With WC, we obtain for Ba3PbO5 [P-43m, no. 215] (remark: doubtful: it includes the strain energy of another functional's geometry) an energy of formation of -2.2 eV/atom.

With PBEsol, we obtain for Sr3Pd7Al2 [R-3m, no. 166] an energy of formation of -0.7 eV/atom.

Experimentally, Cu3AsSe4 (I-42m) has a formation enthalpy of -146.3 kJ/mol (powder, 298 K, EMF). Calculations on Cu3AsSe4 [Pmn2_1, no. 31] with GAM (remark: doubtful: it includes the strain energy of another functional's geometry) yield an energy of formation of 0.0 eV/atom.

Calculations on ScV2 [I4/mmm, no. 139] with r2SCAN yield an energy of formation of 0.1 eV/atom.

With HSE06, we obtain for NiZnGeO4 [Cmcm, no. 63] (remark: not the ground state) an energy of formation of -1.6 eV/atom.

Calculations on Sr4ZnCdGe4O2S12 [P-4] with r2SCAN yield an energy of formation of -1.5 eV/atom.

With r2SCAN, we obtain for LaAgPb [P63mc] an energy of formation of -0.6 eV/atom.

Measurements on SiO2 (alpha quartz, P3121) find a formation enthalpy of -910.94 kJ/mol. Calculations on keatite (SiO2) [P4_32_12, no. 96] with AM05 (remark: doubtful: it includes the strain energy of another functional's geometry) yield an energy of formation of -2.6 eV/atom.

Calculations on TiTaNi2Al4 [Pmm2] with MACE-MPA-0 (machine-learned potential) yield an energy of formation of -0.3 eV/atom.

Calculations on SrZn11 [I4_1/amd, no. 141] with r²SCAN+D4+SOC (remark: doubtful: it includes the strain energy of another functional's geometry) yield an energy of formation of -0.2 eV/atom.

Calculations on BaCa2Ti3F18 [Immm, no. 71] with PBEsol yield an energy of formation of -3.6 eV/atom.

With PBEsol, we obtain for Ba3SrMg2S4Br4 [Amm2, no. 38] an energy of formation of -2.0 eV/atom.

Calculations on Ag2CdP2S6 [C2/c, no. 15] with LDA (remark: doubtful: it includes the strain energy of another functional's geometry) yield an energy of formation of -0.4 eV/atom.

With HSE06, we obtain for In4AlPAs4 [I-4m2, no. 119] an energy of formation of -0.4 eV/atom.

Calculations on FeCuO [P4/nmm, no. 129] with optPBE-vdW (remark: not the ground state; doubtful: it includes the strain energy of another functional's geometry) yield an energy of formation of -0.5 eV/atom.

With rev-vdW-DF2, we obtain for Mg2InBi [Pmmn, no. 59] (remark: doubtful: it includes the strain energy of another functional's geometry) an energy of formation of -0.1 eV/atom.